| Formula | Space group | Case | expt. | Method | Remark | Result |
|---|---|---|---|---|---|---|
| Mg2Ga | R32 | - | - | GGA-PBEsol | doubtful | density of states within about 0.4 eV of the Fermi energy 0.352 states/eV per atom |
| Mn2Ni9Sb | P4/mmm | Si atom occupying a Sb lattice site, 1/4 substitution | - | GGA-PBEsol | - | density of states within about 0.4 eV of the Fermi energy 0.997 states/eV per atom; spin polarisation of the electronic states near the Fermi level 10.70 %; total spin moment ms of the cell 37.58 Bohr magnetons; largest single-site spin moment (m_max) 3.143 Bohr magnetons |
| Nb2AlC MAX phase | - | - | - | N12 | - | density of states within about 0.4 eV of the Fermi energy 0.367 states/eV per atom |
| Mn3Ge | P63/mmc | - | ordered moment 2.5 μB (for Mn, roughly, at 100 K, by neutron diffraction, on a powder) | GGA-PBEsol | - | density of states within about 0.4 eV of the Fermi energy 1.237 states/eV per atom; spin polarisation of the electronic states near the Fermi level 39.25 %; largest single-site spin moment (m_max) 1.461 Bohr magnetons |
| Mo6C5 | C2/m | - | - | HSE | - | density of states within about 0.4 eV of the Fermi energy 0.487 states/eV per atom |
| Sr2Lu2CP2 | P-6m2 | neutral C monovacancy, -0.75% biaxial strain in the (0001) plane of the ordered structure, 28-atom supercell | - | GGA-PBEsol | - | density of states within about 0.4 eV of the Fermi energy 0.396 states/eV per atom |
| MnVB6 | Cm | - | - | GGA-PBEsol | - | density of states within about 0.4 eV of the Fermi energy 0.303 states/eV per atom; spin polarisation of the electronic states near the Fermi level 1.97 %; polycrystalline shear modulus in the Voigt-Reuss-Hill approximation 215.3 GPa; VRH Young's modulus 513.3 GPa; maximum phonon frequency at Γ (simulation cell) 947.7 cm⁻¹; largest single-site spin moment (m_max) 0.721 Bohr magnetons |
| AgCuGa | P-6m2 | In atom occupying a Ga lattice site, 1/12 substitution | - | optPBE-vdW | doubtful | density of states within about 0.4 eV of the Fermi energy 0.291 states/eV per atom |